How well do first-principles methods describe chalcopyrite AgAlSe2 (I-42d)?

Lattice constant c: lab: 10.77 Å (chalcopyrite, 298 K); 10.76 Å (chalcopyrite, 298 K); 10.83 Å (powder X-ray diffraction) | calculated: RPBE 11.2 Å; PBE0 10.97 Å; LDA 10.98 Å; HSE06+D3 10.77 Å; PBE 11.12 Å; BEEF-vdW 11.05 Å; r2SCAN+D3 10.85 Å; rVV10 11.11 Å; revPBE+D3 10.72 Å; revPBE 11.18 Å; HSE06 10.97 Å; r2SCAN+D4 10.88 Å; r²SCAN 10.93 Å; PBEsol 11.04 Å
Lattice constant a: lab: 5.968 Å; 5.95 Å (experiment); 5.96 Å (chalcopyrite, 300 K); 5.974 Å (powder X-ray diffraction) | calculated: r2SCAN-L 6.048 Å; r2SCAN0 6.003 Å; B3LYP 6.101 Å; HSE06 6.007 Å; PBEsol 5.908 Å; LDA 5.827 Å; r²SCAN 6.002 Å; vdW-DF-cx 5.961 Å; PBE 6.028 Å; AM05 5.929 Å; PBE0 6.01 Å; LAK 6.13 Å; optB86b-vdW 5.995 Å; r2SCANh 6 Å
Volume: lab: 23.83 Å³/atom (diffraction) | calculated: PBE0 24.77 Å³/atom; HSE06 24.74 Å³/atom; PW91 25.64 Å³/atom; HSE06+D3 23.66 Å³/atom; RPBE 26.27 Å³/atom; B1WC 23.92 Å³/atom; r²SCAN 24.61 Å³/atom; LDA 23.42 Å³/atom; PBE+D4 24.36 Å³/atom; r2SCAN+D3 24.2 Å³/atom; AFQMC on the volume (with the RPA's size correction) 24.31 Å³/atom; revTPSS 24.55 Å³/atom; PBE 25.26 Å³/atom; rVV10 25.59 Å³/atom
Band gap: lab: 2.7 eV (powder, diffuse reflectance); 2.55 eV (chalcopyrite); 2.5 eV | calculated: MN15-L 2.12 eV; SCAN 1.70 eV; r²SCAN 1.78 eV; HSE06 with spin-orbit coupling, on the r2SCAN structure 2.25 eV; GW (G0W0 from r2SCAN) 2.60 eV; LDA 1.01 eV; PBE0 2.67 eV; TASK, on the r2SCAN structure 2.81 eV; mBJ, on the r2SCAN structure 2.40 eV; PBE 1.10 eV; HSE06 2.32 eV; GW (G0W0 from HSE06) 2.71 eV; LMBJ 2.36 eV; PBEsol 1.08 eV
Density: lab: 5.07 g/cm³ (chalcopyrite, X-ray); 4.99 g/cm³ (chalcopyrite, 298 K) | calculated: HSE06+D3 5.14 g/cm³; r2SCANh 4.95 g/cm³; r²SCAN 4.94 g/cm³; HSE06 4.9 g/cm³; HSEsol 5.07 g/cm³; r2SCAN+D4 5 g/cm³; r2SCAN+rVV10 5.01 g/cm³; PBE 4.81 g/cm³; PBEsol 5.048 g/cm³